Calculated properties

| Crystal | Space group | System | Method | Result | observed |
|---|---|---|---|---|---|
| perovskite KZnF3 | Pm-3m | - | r2SCAN meta-GGA | directionally averaged lattice thermal conductivity κL at 300 K 3.444 W m-1 K-1; average κL at 300 K (isotopically pure) 3.456 W m-1 K-1 | thermal conductivity = 5.5 W/(m K) (295 K) |
| Cu₂ZnGeS₂Se₂ | Fmm2 | - | PET-MAD-S 1.6 (machine-learned potential) | directionally averaged lattice thermal conductivity κL at 300 K 5.826 W m-1 K-1; average κL at 300 K (isotopically pure) 5.900 W m-1 K-1 | - |
| rock-salt MgSe | Fm-3m | - | r2SCAN meta-GGA | directionally averaged lattice thermal conductivity κL at 300 K 11.66 W m-1 K-1; average κL at 300 K (isotopically pure) 12.05 W m-1 K-1 | - |
| AlBN₂ | R3m | - | PET-MAD-S 1.6 (machine-learned potential) | directionally averaged lattice thermal conductivity κL at 300 K 33.51 W m-1 K-1; lattice thermal conductivity perpendicular to the c axis at 300 K 27.71 W m-1 K-1; lattice thermal conductivity in the c direction at 300 K 45.11 W m-1 K-1; average κL at 300 K (isotopically pure) 33.89 W m-1 K-1 | - |
| AlB4N5 | I-4m2 | at 5 GPa | PET-MAD-S 1.6 (machine-learned potential) | directionally averaged lattice thermal conductivity κL at 300 K 303.7 W m-1 K-1; lattice thermal conductivity perpendicular to the c axis at 300 K 375.4 W m-1 K-1; average κL at 300 K (isotopically pure) 360.7 W m-1 K-1 | - |
| Sc₂InN₃ | P3̄m1 | +0.5% strain applied along the [0001] axis | PET-OMat-S (machine-learned potential) | directionally averaged lattice thermal conductivity κL at 300 K 9.584 W m-1 K-1; lattice thermal conductivity perpendicular to the c axis at 300 K 10.83 W m-1 K-1; lattice thermal conductivity in the c direction at 300 K 7.085 W m-1 K-1; average κL at 300 K (isotopically pure) 9.591 W m-1 K-1 | - |
| MgHgTe₂ | P3m1 | at p = 2 GPa | PET-MAD-S 1.6 (machine-learned potential) | directionally averaged lattice thermal conductivity κL at 300 K 1.583 W m-1 K-1; lattice thermal conductivity perpendicular to the c axis at 300 K 1.764 W m-1 K-1; lattice thermal conductivity in the c direction at 300 K 1.219 W m-1 K-1; average κL at 300 K (isotopically pure) 1.592 W m-1 K-1 | - |
| pseudobrookite-type magnesium dititanate | - | - | PET-OMat-S+D3(BJ) (machine-learned potential) | directionally averaged lattice thermal conductivity κL at 300 K 8.617 W m-1 K-1; average κL at 300 K (isotopically pure) 8.654 W m-1 K-1 | - |
| MgZn₃Te₄ | P4̄m2 | - | PET-OMAD-S (machine-learned potential) | directionally averaged lattice thermal conductivity κL at 300 K 11.53 W m-1 K-1; lattice thermal conductivity perpendicular to the c axis at 300 K 13.12 W m-1 K-1; lattice thermal conductivity in the c direction at 300 K 8.357 W m-1 K-1; average κL at 300 K (isotopically pure) 11.91 W m-1 K-1 | - |
| Li2O | P42/mnm | +3% biaxial strain in the (001) plane | PET-OMAD-S (machine-learned potential) | directionally averaged lattice thermal conductivity κL at 300 K 16.62 W m-1 K-1; lattice thermal conductivity perpendicular to the c axis at 300 K 12.07 W m-1 K-1; lattice thermal conductivity in the c direction at 300 K 25.73 W m-1 K-1; average κL at 300 K (isotopically pure) 17.15 W m-1 K-1 | - |
| 2H-silicon carbide | - | -0.8% strain applied along the [11̄00] axis | PET-OMat-S (machine-learned potential) | directionally averaged lattice thermal conductivity κL at 300 K 442.1 W m-1 K-1; lattice thermal conductivity perpendicular to the c axis at 300 K 477.9 W m-1 K-1; lattice thermal conductivity in the c direction at 300 K 370.6 W m-1 K-1; average κL at 300 K (isotopically pure) 495.5 W m-1 K-1 | unstrained SiC (4H, P63mc): thermal conductivity = 345 W/(m K) (single crystal, along c, 300 K, semi-insulating); unstrained SiC (6H, P63mc): thermal conductivity = 4.9 W/(cm K) (298 K); unstrained SiC (hexagonal α, P63mc): thermal conductivity = 490 W/(m K) (single crystal, in the basal plane, 298 K) |
| aluminum nitride | F4̄3m | -3% (001) biaxial strain | PET-OMat-S (machine-learned potential) | directionally averaged lattice thermal conductivity κL at 300 K 310.5 W m-1 K-1; lattice thermal conductivity perpendicular to the c axis at 300 K 303.4 W m-1 K-1; lattice thermal conductivity in the c direction at 300 K 324.7 W m-1 K-1; average κL at 300 K (isotopically pure) 311.0 W m-1 K-1 | unstrained AlN (2H, P63mc): thermal conductivity = 2.85 W/(cm K); unstrained AlN (P63mc): thermal conductivity = 260 W/(m K) (substrate ceramic); unstrained AlN (wurtzite, P63mc): thermal conductivity = 2.85 W/(cm K) (300 K, highest measured value) |